DFT results

Crystal & Method & Lattice constant a [Å] & Lattice constant b [Å] & Lattice constant c [Å] & Β of the conventional cell [°] & experimental value \\
\hline
laffittite (AgHgAsS₃) & r2SCAN & 6.697 & 11.34 & 7.844 & 114.0 & a = 6.643, c = 7.732 Å (X-ray diffraction, on the paper's own axes) \\